Computed values

sudovikovite (PtSe2), Ge_Pt, substitution level 1/9
functional: r2SCAN+D3(BJ)
unit cell dimension a: 3.699 angstrom
unit-cell parameter c: 5.479 angstrom
average distance from the dopant site to its 6 nearest neighbors: 2.549 angstrom
lattice volume change on a per-atom basis: 2.400 %

CaMnF6 (calcium manganese fluoride) in Fm-3m, Sb_Ca, substitution level 1/4
functional: r2SCAN
remark: doubtful: the cell's symmetry or starting geometry may have kept it from a lower structure
unit cell dimension a: 8.123 angstrom
lattice volume change on a per-atom basis: 0.598 %

In5Ga2AlN8 (indium gallium aluminum nitride) in P3m1, Hg_In (site 1 of 5), substitution level 1/20
functional: r2SCAN
unit cell dimension a: 3.389 angstrom
unit-cell parameter c: 22.33 angstrom
average distance from the dopant site to its 4 nearest neighbors: 2.242 angstrom
lattice volume change on a per-atom basis: 0.166 %

CuSnBi in F-43m, In substituting for Sn, 1 in 8
functional: r2SCAN
unit cell dimension a: 6.618 angstrom
average distance from the dopant site to its 4 nearest neighbors: 2.866 angstrom
lattice volume change on a per-atom basis: -0.438 %

Mg2Sc3Ag3 in C2/m
functional: r2SCAN
unit cell dimension a: 20.33 angstrom
unit-cell edge length b: 3.379 angstrom
unit-cell parameter c: 4.923 angstrom

intermetallic Y2GaSn2 in C2/m
functional: r2SCAN
unit cell dimension a: 8.047 angstrom
unit-cell edge length b: 8.952 angstrom
unit-cell parameter c: 4.132 angstrom
crystallographic density Dx: 6.308 g/cm3
mean NN distance: 2.985 angstrom
average distance between Sn and its 9 nearest neighbours: 3.104 angstrom

FeZrF6 (iron zirconium fluoride) in Fm-3m, Ti_Zr, substitution level 1/4
functional: r2SCAN
unit cell dimension a: 8.035 angstrom
average distance from the dopant site to its 6 nearest neighbors: 1.930 angstrom
lattice volume change on a per-atom basis: -2.698 %

Li8PtO6 (lithium platinum oxide) in R-3
functional: HSE06
unit cell dimension a: 5.378 angstrom
unit-cell parameter c: 14.92 angstrom
measured: a = 5.415, c = 15.014 Å (X-ray diffraction)

intermetallic TiNb5 in C2/m, W_Ti, substitution level 1/4
functional: r2SCAN
unit cell dimension a: 4.642 angstrom
unit-cell edge length b: 13.95 angstrom
unit-cell parameter c: 3.296 angstrom
average distance from the dopant site to its 8 nearest neighbors: 2.804 angstrom
lattice volume change on a per-atom basis: -0.343 %

Sr2Pd4GeAs3 in P-4m2
functional: r2SCAN
unit cell dimension a: 4.410 angstrom
unit-cell parameter c: 10.22 angstrom

4H-NbSe2, Sb_Se (site 4 of 4), substitution level 1/24
functional: r2SCAN+D3(BJ)
unit cell dimension a: 3.464 angstrom
unit-cell parameter c: 25.13 angstrom
average distance from the dopant site to its 3 nearest neighbors: 2.853 angstrom
lattice volume change on a per-atom basis: -0.037 %

A15 Mo3Ir, Ta_Mo, dopant: Ta, 8.33%
functional: r2SCAN
unit cell dimension a: 4.982 angstrom
average distance from the dopant site to its 14 nearest neighbors: 2.905 angstrom
lattice volume change on a per-atom basis: 0.868 %

NiSi2 in I4/mmm, Co substituting for Ni, under -0.75% of biaxial strain in the (001) plane, 1 in 8
functional: PBEsol
unit cell dimension a: 3.783 angstrom
unit-cell parameter c: 5.405 angstrom
average distance from the dopant site to its 8 nearest neighbors: 2.298 angstrom
lattice volume change on a per-atom basis: -0.775 %

HgZnTe2 in P3m1
functional: PBEsol
unit cell dimension a: 4.435 angstrom
unit-cell parameter c: 7.327 angstrom
crystallographic density Dx: 6.935 g/cm3
mean NN distance: 2.685 angstrom
average distance between Hg and its 4 nearest neighbours: 2.789 angstrom

intermetallic Ba5Ca, (10-10) surface slab, t_film ≈ 13 Å, surface ∥ parent {11-20}_hex
functional: PBEsol
unit cell dimension a: 6.944 angstrom
unit-cell edge length b: 7.367 angstrom
mean NN distance: 4.097 angstrom
z_max − z_min of the atomic positions: 11.24 angstrom

PbSe (lead selenide) in P6_3/mmc
functional: r2SCAN
unit cell dimension a: 4.274 angstrom
unit-cell parameter c: 7.558 angstrom
crystallographic density Dx: 7.950 g/cm3
mean NN distance: 3.108 angstrom
average distance between Se and its 6 nearest neighbours: 3.108 angstrom
measured: PbSe (halite type, Fm-3m): density = 8.285 g/cm³ (X-ray density)

Cs2PtF4Cl2 in I4/mmm
functional: r2SCAN
unit cell dimension a: 7.047 angstrom
unit-cell parameter c: 8.258 angstrom

intermetallic Sc2Pd2Ag in P4/mbm, Fe_Pd, substitution level 1/12
functional: r2SCAN
unit cell dimension a: 7.370 angstrom
unit-cell parameter c: 3.345 angstrom
average distance from the dopant site to its 9 nearest neighbors: 2.669 angstrom
lattice volume change on a per-atom basis: -1.277 %

intermetallic Rh3NiGa2 in P-3m1
functional: r2SCAN
unit cell dimension a: 4.206 angstrom
unit-cell parameter c: 5.152 angstrom
crystallographic density Dx: 10.66 g/cm3
mean NN distance: 2.541 angstrom
min. internuclear distance: 2.524 angstrom

CdZnTe2 in P3m1, Ag substituting for Zn, 1 in 9
functional: r2SCAN
unit cell dimension a: 4.464 angstrom
unit-cell parameter c: 7.403 angstrom
average distance from the dopant site to its 4 nearest neighbors: 2.785 angstrom
lattice volume change on a per-atom basis: 0.310 %

Pd2PtGe2 (palladium platinum germanide) in Cmc2_1
functional: r2SCAN
unit cell dimension a: 3.791 angstrom
unit-cell edge length b: 13.65 angstrom
unit-cell parameter c: 6.132 angstrom
crystallographic density Dx: 11.58 g/cm3
mean NN distance: 2.529 angstrom
min. internuclear distance: 2.511 angstrom

Ag7In in Fm-3m, Zn substituting for In, 1 in 4
functional: r2SCAN
unit cell dimension a: 8.254 angstrom
average distance from the dopant site to its 12 nearest neighbors: 2.867 angstrom
lattice volume change on a per-atom basis: -1.251 %

SnGe3O8 in C2, B_Ge (site 2 of 2), substitution level 1/6
functional: HSE06
unit cell dimension a: 6.998 angstrom
unit-cell edge length b: 7.280 angstrom
unit-cell parameter c: 7.313 angstrom
average distance from the dopant site to its 4 nearest neighbors: 1.458 angstrom
lattice volume change on a per-atom basis: -6.478 %

intermetallic Y10In3Sn3 in P-62m, Zn_Sn, substitution level 1/6
functional: r2SCAN
unit cell dimension a: 8.947 angstrom
unit-cell parameter c: 6.666 angstrom
average distance from the dopant site to its 11 nearest neighbors: 3.352 angstrom
lattice volume change on a per-atom basis: -0.721 %